r2SCAN run on MgMn4Se2Te3 in I-4m2, spins ferromagnetic finished: magnetic moment per atom = 2.00 μ_B/atom
HSE06 run on Hg2Mn2SeTe3 in P3m1, on the lattice of Hg2Zn2SeTe3 finished: largest single-site spin moment (m_max) = 4.507 μB
SCAN run on SrLaSn4 in P2/m (remark: doubtful: it includes the strain energy of another functional's geometry) finished: formation energy from the elements = -0.59 eV atom⁻¹
r2SCAN run on Ga2Al2NP3 in Cm, +2% biaxial strain in the (100) plane finished: calculated lowest direct band-gap energy E_dir = 0.913 eV
HSE06+BSE run on K3WO4F in P-43m finished: exciton binding energy (lowest direct state) = 2.538 eV, first bright exciton energy E_X = 4.071 eV, n at 589 nm including e–h interaction = 1.629
r2SCAN run on FeBiO4 in I41md (remark: doubtful: a missing or small moment may come from starting with too little spin, or none) finished: reflectance R at λ = 589 nm = 29.33 %, RI at 589 nm = 2.629, imaginary refractive index (589 nm) = 1.308, RI at 193 nm = 1.494, imaginary refractive index (193 nm) = 1.088
HSE06+D3(BJ) run on laitakarite (Bi4Se3), +2% biaxial strain in the (10-10) plane finished: V/N = 29.3 Å³ per atom; vs measured: unstrained Bi4Se3 (R-3m): volume 30.08 Å³/atom (diffraction)
PET-OMat-S (machine-learned potential) run on HfTa2Cu3Zn6 in Cmm2 finished: VRH shear modulus G = 46.67 GPa, Hill-averaged Young's modulus = 123.2 GPa, ν_VRH = 0.319, longitudinal acoustic velocity (polycrystalline average) = 4.124 km s⁻¹, transverse acoustic velocity v_T in polycrystalline form = 2.124 km s⁻¹, Debye temperature from elastic wave velocities = 287.0 K
HSE06 run on Mo4IrRhNi2 in P4/mmm finished: lowest zone-center optical phonon frequency (negative if imaginary) = 51.69 1/cm
HISS run on Tl2PuCl6 in P-3m1 finished: calculated E_gap = 3.80 eV
vdW-DF3-opt2 run on HgSnSeTe in R3m finished: calculated E_gap = 0.00 eV
PBEsol run on CoPtNiSi3 in Pmm2 finished: length of lattice vector a = 3.741 angstrom, b = 3.782 angstrom, unit-cell parameter c = 5.687 angstrom, mass per unit volume = 8.193 g/cm3, average distance from each atom to its closest neighbor = 2.318 angstrom
PBEsol run on Ru2CoNiAl4 in I-4m2 finished: density of states within about 0.4 eV of the Fermi energy = 0.474 states/eV per atom, energy per atom referenced to the P4/mmm-ordered phase with 100% unlike pairs = 14.89 meV per atom
r2SCAN run on V2WMn2 in R-3m, on the lattice of V2WMo2 (remark: doubtful) finished: magnetic moment per atom = 0.84 μ_B/atom
HSE06 run on Sc3FeSe6 in R-3 (remark: doubtful: the run may have ended in a false, metastable or unconverged electronic or spin state) finished: calculated E_gap = 0.00 eV
GW (G₀W₀@r2SCAN) run on Al7PAs2Sb4 in R3m, on the lattice of Ga7PAs2Sb4 finished: calculated lowest direct band-gap energy E_dir = 1.380 eV
LDA run on Mg3Pb3Cu4In4 in C2/m, C2/m order with 75% unlike pairs (remark: doubtful: it includes the strain energy of another functional's geometry) finished: energy per atom referenced to the C2/m-ordered phase with 100% unlike pairs = 10.24 meV per atom
vdW-DF2 run on zinc cyanamide in R-3m, -1% uniaxial strain along [1-100] finished: strain energy per atom = 0.348 meV per atom, uniaxial stress (tension positive) = -0.947 GPa
vdW-DF2 run on Zr2Sn3S6Se4 in P3m1 finished: calculated E_gap = 0.59 eV
PBEsol run on TaAl2 in Pnma finished: formation energy from the elements = -0.27 eV atom⁻¹
r2SCAN run on Ca4Se3 in R-3m finished: length of lattice vector a = 4.159 angstrom, unit-cell parameter c = 40.82 angstrom, mass per unit volume = 3.236 g/cm3, average distance from each atom to its closest neighbor = 2.956 angstrom, minimum first-shell coordination distance d_min of Se = 2.954 angstrom, longest Se bond length in the first coordination shell = 2.966 angstrom
LAK run on Hf2ZrTiO8 in P-42m (remark: doubtful) finished: direction-averaged hole mass m_h (harmonic mean) = 2.417 m₀
MACE-MPA-0 (machine-learned potential) run on Ba4PBiO in I4mm finished: lowest zone-center optical phonon frequency (negative if imaginary) = 31.81 1/cm
r2SCAN+D3(BJ) run on HfZrSeO5 in Pm, -1.5% uniaxial strain along [010] finished: calculated lowest direct band-gap energy E_dir = 1.131 eV
r2SCAN+rVV10 run on W2Se3Te in P-6m2 finished: mass per unit volume = 9.238 g/cm3, average distance from each atom to its closest neighbor = 2.584 angstrom, length of lattice vector a = 3.361 angstrom, unit-cell parameter c = 26.91 angstrom, W-site bond length averaged over the 6 nearest neighbours = 2.584 angstrom
MS-PBEl run on TiMoCN in R3m, on the lattice of TiZrCN finished: density of states within about 0.2 eV of the Fermi energy = 0.438 states/eV per atom, average Fermi velocity = 4.573 10⁵ m/s
B3LYP run on As2Se3 in C2/m, at 4.5 GPa finished: calculated lowest direct band-gap energy E_dir = 1.368 eV; vs measured: As2Se3 (phase not stated) at ambient pressure: smallest direct gap 2.0 eV (single crystal, 300 K, optical absorption)
PBEsol run on ZrReS4, two-dimensional (2D) nanosheet finished: vacuum work function = 5.87 eV
r2SCAN+rVV10 run on K2ZnCoH6 in P-3m1 (remark: doubtful: it includes the strain energy of another functional's geometry) finished: formation energy from the elements = -0.23 eV atom⁻¹
DD-r2SCANH run on C12H16NiO2S8 in P-1, at 4 GPa finished: calculated lowest direct band-gap energy E_dir = 1.081 eV
r2SCAN+D3(BJ) run on Sn3S5Se in P3m1 finished: V/N = 22.9 Å³ per atom
HISS run on Fe2Pd3Ni3 in Pmmm, -2% biaxial strain in the (001) plane finished: density of states within about 0.2 eV of the Fermi energy = 0.253 states/eV per atom, spin polarization near the Fermi level = -24.66 %, largest single-site spin moment (m_max) = 3.531 μB